{"formula": "matlockite-type BaFBr", "xc": "PBEsol", "mean atomic volume [Å³ per atom]": 24.4, "experiment": "volume = 25.20 Å³/atom (diffraction)"}
{"formula": "fluorite cadmium(II) fluoride", "sg": "Fm-3m, no. 225", "case": "-2% uniaxial deformation along [001]", "xc": "PBEsol", "mean atomic volume [Å³ per atom]": 12.8, "experiment": "unstrained CdF2 (Fm-3m): volume = 13.03 Å³/atom (diffraction)"}
{"formula": "Nowotny–Juza LiMgAs", "xc": "LDA", "mean atomic volume [Å³ per atom]": 18.8}
{"formula": "zinc-blende ZnSe", "xc": "PBEsol", "mean atomic volume [Å³ per atom]": 22.3, "experiment": "volume = 22.76 Å³/atom (diffraction)"}
{"formula": "InAl2NAs2", "sg": "I-4m2, no. 119", "xc": "PET-OMAD-S (machine-learned potential)", "mean atomic volume [Å³ per atom]": 19.1}
{"formula": "Al4As3N", "sg": "P-43m", "xc": "LDA", "mean atomic volume [Å³ per atom]": 18.5}
{"formula": "HfNbCN", "sg": "P3m1", "xc": "PBEsol", "mean atomic volume [Å³ per atom]": 11.2}
{"formula": "Al2GaP2As", "sg": "I-4m2, no. 119", "xc": "GFN1-xTB (tight binding)", "mean atomic volume [Å³ per atom]": 21.8}
{"formula": "intermetallic MoCo2Al", "sg": "P4/mmm, no. 123", "xc": "r²SCAN", "mean atomic volume [Å³ per atom]": 11.9}
{"formula": "zinc-blende cadmium telluride", "case": "(001) in-plane biaxial strain of -2.4%", "xc": "r²SCAN", "mean atomic volume [Å³ per atom]": 34.4, "experiment": "unstrained CdTe (F-43m): volume = 34.01 Å³/atom (diffraction)"}
{"formula": "ZnIn2Se4 (zinc indium selenide)", "sg": "I-4, no. 82", "xc": "PBEsol", "mean atomic volume [Å³ per atom]": 26.5, "experiment": "volume = 26.60 Å³/atom (diffraction)"}
{"formula": "indium aluminum nitride (InAlN2)", "sg": "R3m, no. 160", "case": "(0001) in-plane biaxial strain of -1.5%", "xc": "PBEsol", "mean atomic volume [Å³ per atom]": 12.6}
{"formula": "vanadium tungsten nitride (VWN)", "sg": "P4/nmm, no. 129", "xc": "PBEsol", "mean atomic volume [Å³ per atom]": 10.9}
{"formula": "mercury indium oxide (HgInO2)", "sg": "P63/mmc, no. 194", "xc": "r²SCAN", "mean atomic volume [Å³ per atom]": 16.0}
{"formula": "3C-gallium(III) phosphide", "case": "under 0.5 GPa", "xc": "PBEsol", "mean atomic volume [Å³ per atom]": 20.0, "experiment": "GaP (F-43m) at ambient pressure: volume = 20.24 Å³/atom (diffraction)"}
{"formula": "gallium indium phosphide (GaInP2)", "sg": "P3m1, no. 156", "xc": "GFN1-xTB (tight binding)", "mean atomic volume [Å³ per atom]": 24.1}
{"formula": "purple plague (AuAl2)", "sg": "Fm-3m, no. 225", "xc": "r²SCAN", "mean atomic volume [Å³ per atom]": 18.1, "experiment": "volume = 18.00 Å³/atom (diffraction)"}
{"formula": "silver subfluoride (Ag2F)", "sg": "P-3m1, no. 164", "case": "+1% uniaxial deformation along [1-100]", "xc": "RPBE", "mean atomic volume [Å³ per atom]": 16.7, "experiment": "unstrained Ag2F (P-3m1): volume = 14.56 Å³/atom (diffraction)"}
{"formula": "rock-salt cesium hydride", "xc": "revPBE+D3(BJ)", "mean atomic volume [Å³ per atom]": 33.5, "experiment": "volume = 32.40 Å³/atom (diffraction)"}
{"formula": "titanium cadmium carbide (Ti3CdC)", "sg": "Pm-3m, no. 221", "xc": "PBEsol", "mean atomic volume [Å³ per atom]": 14.7}
{"formula": "NbP", "sg": "I41md", "xc": "PBEsol", "mean atomic volume [Å³ per atom]": 15.5}
{"formula": "CsCl-type ruthenium aluminide", "case": "under 3 GPa", "xc": "PET-OMAD-S (machine-learned potential)", "mean atomic volume [Å³ per atom]": 13.0, "experiment": "RuAl (Pm-3m) at ambient pressure: volume = 13.39 Å³/atom (diffraction)"}
{"formula": "lonsdaleite silicon", "xc": "r²SCAN", "mean atomic volume [Å³ per atom]": 20.1, "experiment": "Si (Fd-3m): volume = 20.02 Å³/atom (298 K, diffraction)"}
{"formula": "gallium aluminum nitride (GaAlN2)", "sg": "R-3m, no. 166", "xc": "LDA", "mean atomic volume [Å³ per atom]": 8.6}